Task: estimate the r²SCAN result for wolframite-type nickel molybdate ((001) in-plane biaxial strain of -3%, no out-of-plane cell relaxation) (remark: not the ground state).
Answer: largest atomic spin magnetic moment 1.604 μB, E_strained − E_unstrained 24.16 meV atom⁻¹ and average in-plane stress (tensile positive) -13.26 GPa
Experimentally, unstrained NiMoO4 (C2/m) has an ordered moment of 1.62 μB (for Ni, 1.5 K, neutron powder diffraction).

Q: What does HSE give for Mg3RhAg2 in P4/mmm?
A: The K0 is 76 GPa.